Simulation summary

When the (100) face of ordered AlSb0.5As0.5 in P-4m2 is calculated with r²SCAN, the surface energy γ is 0.70 J/m2. When the (110) surface of VNi in P4/mmm (no spin) is calculated with r²SCAN, the surface energy γ is 2.89 J/m2. We ran HSE06 on LiAlS2 in Pna21 and found that its enthalpy of formation is -1.43 eV per atom. We ran HSE06 on WSeS in P-3m1 and found that its calculated bandgap is 1.39 eV. Experimentally, WSeS (P3m1) has an optical gap of 1.9 eV (film, 1 layer, 0 K, photoluminescence). When the (11-26) face of SrCu2Ga in R-3m is calculated with r²SCAN, the surface energy γ is 0.97 J/m2. When Sc10Tl3Sb3 in P-62m is calculated with r²SCAN+rVV10, the elongation of the equilibrium morphology is 1, the Wulff shape flatness is 1.207, the Wulff area fraction of the main facet family is 29 %, the area-averaged γ of the equilibrium crystal shape (ECS) is 1.33 J/m2, the energy of formation of a 5 nm nanocrystal is -0.471 eV per atom and the Wulff shape sphericity Ψ is 0.96. When La2O2(SO4) in C2/c is calculated with an estimate of Ce³⁺'s light (PBEsol ΔSCF and a learned potential's force constants, scaled to measurement), the predicted energy of the 5d–4f luminescence of Ce³⁺ is 3.65 eV. When CaLa3O4Se3 in Amm2 is calculated with r²SCAN, the net spin moment is 0.00 μB/atom.